DFT results

According to PET-MAD-S 1.6 (machine-learned potential), MgLaY (Cmcm) (remark: without LO-TO splitting) has a top optical phonon of 205 cm-1.
At the MACE-MPA-0 (machine-learned potential) level, Hg7S5SeTe (R3m) shows a volume of 23.3 Å³/atom.
At the r2SCAN meta-GGA level, Hf2SnN (R3m) shows an energy of formation of -1.09 eV/atom.
At the PET-MAD-S 1.6 (machine-learned potential) level, PNO (I212121) (-3% biaxial strain in the (010) plane) shows an energy relative to the unstrained cell of 13.60 meV/atom and a mean in-plane stress, positive in tension of -6.212 GPa.
At the DFT (PBEsol) level, Hf4GeC2P (P-6m2) shows a bulk modulus of 176 GPa.
At the DFT (PBEsol) level, MgZnSi (F-43m) shows a density of states within about 0.2 eV of the Fermi level of 0.175 states/eV per atom, a mean Fermi velocity of 7.583 10⁵ m/s, a shear modulus (Hill average) of 31.56 GPa, a Young's modulus (Hill average) of 82.42 GPa, an elastic constant C11 of 104.4 GPa and an elastic constant C12 of 54.00 GPa.
According to HISS, VCoGa2 (P4/mmm) has a calculated band gap of 0.00 eV.
At the B1WC level, Ag2CdGeS4 (I-42m) shows a calculated band gap of 1.54 eV. In experiments on Ag2CdGeS4 (Pna21), the band gap is 2.32 eV (UV/vis/NIR diffuse reflectance).